Simulation summary

When MnFeCoNi5 (space group Pmm2) is calculated with MACE-MPA-0 (machine-learned potential), the Voigt–Reuss–Hill shear modulus is 97.34 GPa, the aggregate Young's modulus Y (VRH) is 249.3 GPa, the VRH Poisson's ratio is 0.281, the polycrystalline longitudinal sound velocity is 6.132 km s⁻¹, the transverse sound velocity v_t of the polycrystalline aggregate is 3.386 km s⁻¹ and the θ_D^el is 500.2 K.

When Si₂GeO₆ (space group C222) (+1.6% (001) biaxial strain) is calculated with rigid-ion Morse (force field), the strain energy E_s is 3.064 meV/atom and the average in-plane stress (σ_xx + σ_yy)/2 (tensile > 0) is 2.049 GPa.

When TiTaAl6 (space group C2/m) (+2% biaxial strain in the (001) plane) is calculated with DFT (PBEsol), the a is 9.554 Å, the cell parameter along the b axis is 3.893 Å, the lattice parameter c is 7.574 Å, the density is 5.062 g/cm3, the ⟨d_NN⟩ is 2.708 Å and the smallest first-neighbour distance of titanium is 2.699 Å.

When AgLi₃ (space group I4/mmm) is calculated with PW91 (remark: doubtful), the mean Fermi velocity ⟨v_F⟩ is 7.601 10⁵ m/s.

When Cu₄ZrLu₂Ca (space group R3̄m) ([0001] axis strained uniaxially by -1.5%) is calculated with DFT (PBE), the average strain perpendicular to the loading direction is 0.380 %.

When rocksalt AlSb (space group Fm3̄m) is calculated with TPSS, the heat of formation is 0.06 eV atom⁻¹. When AlSb (zincblende, F-43m) is measured, the formation enthalpy is -50.2 kJ/mol (300 K).

We ran DFT (PBEsol) on PdCo₂Fe₃ (space group Cmmm) (in the unit cell of Fe₃Co₂Ni) and found that its total magnetic moment per atom is 2.01 μB/atom.

When ordered Sc₀.₆₂₅Al₀.₃₇₅N (space group P2/m) is calculated with optB88-vdW (remark: doubtful: it includes the strain energy of another functional's geometry), the ΔE relative to the Pm ordered structure (33% unlike pairs) is 5.352 meV/atom.

When CdCuSe₂ (space group R3m) is calculated with PET-OMat-S (machine-learned potential), the Voigt–Reuss–Hill shear modulus is 10.58 GPa, the aggregate Young's modulus Y (VRH) is 29.72 GPa, the C11 is 65.72 GPa, the C12 is 42.51 GPa, the C13 is 43.25 GPa and the C33 is 81.23 GPa.

We ran HSE06@PBE on SnHfSi₂O₈ (space group I4̄m2) (-3.6% (001) biaxial strain) and found that its calculated min. direct gap is 4.896 eV.

We ran TPSS on Ru₂CsO₆ (space group Fd3̄m) and found that its density of states N(E) averaged over approximately E_F ± 0.4 eV is 0.742 states/eV per atom.

We ran r2SCAN meta-GGA on ordered Zr₀.₅Hf₀.₅Si (space group Pmmm) (in the unit cell of ZrTiSi₂) and found that its ⟨d_NN⟩ is 2.712 Å and its average distance from the Hf site to its 12 nearest neighbors is 2.852 Å.

When monoclinic Cr₃Se₄ ([010] axis strained uniaxially by -2%) is calculated with DFT (PBE), the longest center-to-vertex distance in the Se coordination polyhedron is 2.642 Å and the average strain perpendicular to the loading direction is 0.561 %.

We ran DFT (PBE) on ZnMg₅O₆ (space group C2/m) (+2% (001) biaxial strain) and found that its strain energy E_s is 6.796 meV/atom and its average in-plane stress (σ_xx + σ_yy)/2 (tensile > 0) is 5.627 GPa.

When ordered In₀.₂₅Ga₀.₅Al₀.₂₅Sb (space group Cm) is calculated with PET-OMat-S (machine-learned potential), the heat of formation is -0.12 eV atom⁻¹.

When YScGaN3 (space group P3m1) is calculated with r2SCAN meta-GGA, the electron effective mass is 0.39 m₀.

When ordered Ba₀.₅Sr₀.₅Zr₀.₅Ti₀.₅O₃ (space group Pmm2) (+4.5% (001) biaxial strain) is calculated with PBE+U, the calculated min. direct gap is 2.902 eV.

When ScTe (space group Fm-3m) is calculated with r2SCAN meta-GGA, the heat of formation is -1.27 eV atom⁻¹.

When SnCdCu₂O₄ (space group P3̄m1) (+1.5% equibiaxial strain in (0001), other strain components zero) is calculated with DFT (PBEsol) (remark: doubtful: the average over energy may be far from the value at the Fermi level itself, and can even change the other way), the density of states N(E) averaged over approximately E_F ± 0.2 eV is 0.445 states/eV per atom.

We ran r2SCAN meta-GGA on TaNb3O8 (space group Cmmm) (+0.5% uniaxial strain along [001]) and found that its volume is 11.8 A^3/atom.

We ran DFT (PBEsol) on MnTiBa₂Sb₄ (space group I4̄m2) (remark: doubtful) and found that its density of states N(E) averaged over approximately E_F ± 0.2 eV is 0.522 states/eV per atom, its spin polarization near the Fermi level is -77.93 % and its maximum local spin moment is 3.567 μ_B.

When Hg3Zn5S8 (space group Pm) is calculated with DFT-LDA, the heat of formation is -0.62 eV atom⁻¹.

We ran DFT (PBEsol) on Ga3AlO6 (space group R3) (+1.5% uniaxial strain along [0001]) and found that its average strain perpendicular to the loading direction is -0.325 %.

When Zr3O (space group P6322) (+0.5% biaxial strain in the (10-10) plane) is calculated with MACE-MPA-0 (machine-learned potential), the strain energy E_s is 0.627 meV/atom and the average in-plane stress (σ_xx + σ_yy)/2 (tensile > 0) is 1.091 GPa.

We ran DFT (PBE) on ZnCoOTe (space group R3m) and found that its a is 3.497 Å, its lattice parameter c is 19.16 Å, its density is 6.577 g/cm3, its ⟨d_NN⟩ is 2.095 Å, its smallest first-neighbour distance of oxygen is 1.966 Å and its longest center-to-vertex distance in the O coordination polyhedron is 2.033 Å.

We ran DFT (PBE) on SnSiGe2 (space group I-42d) (+1.5% biaxial strain in the (001) plane) (remark: doubtful: the gap is so narrow that the bands may be inverted) and found that its directionally averaged hole effective mass (harmonic mean) is 0.040 m₀.

When cubic GeTe is calculated with DFT (PBEsol), the Voigt–Reuss–Hill shear modulus is 46.21 GPa, the aggregate Young's modulus Y (VRH) is 108.8 GPa, the C11 is 174.9 GPa, the C12 is -2.97 GPa and the C44 is 28.86 GPa. Measurements on GeTe (R3m) find a shear modulus of 20 GPa (resonant ultrasound spectroscopy at room temperature). Measurements on GeTe (rhombohedral, R3m) find a Young's modulus of 58.5 GPa (ceramic, 300 K, derived from ultrasonic sound velocities).

We ran PET-OMat-S (machine-learned potential) on SrPCl (space group I4mm) and found that its volume is 31.6 A^3/atom.

We ran PET-OMat-S (machine-learned potential) on LiMnF3 (space group R-3) (-1.5% biaxial strain in the (11-20) plane) and found that its strain energy E_s is 1.409 meV/atom and its average in-plane stress (σ_xx + σ_yy)/2 (tensile > 0) is -1.324 GPa.

We ran DFT (PBE) on TaCrCN (space group R3m) (remark: doubtful) and found that its density of states N(E) averaged over approximately E_F ± 0.2 eV is 0.194 states/eV per atom and its spin polarization near the Fermi level is -87.43 %.

We ran DFT (PBEsol) on Ti₂AlCuO₆ (space group R3) (+1.2% (0001) biaxial strain) and found that its volume is 9.8 A^3/atom.

When cubic diamond (C) is calculated with PET-OMat-S (machine-learned potential), the volume is 5.7 A^3/atom. Experimentally, it has a volume of 5.67 Å³/atom (323 K, diffraction).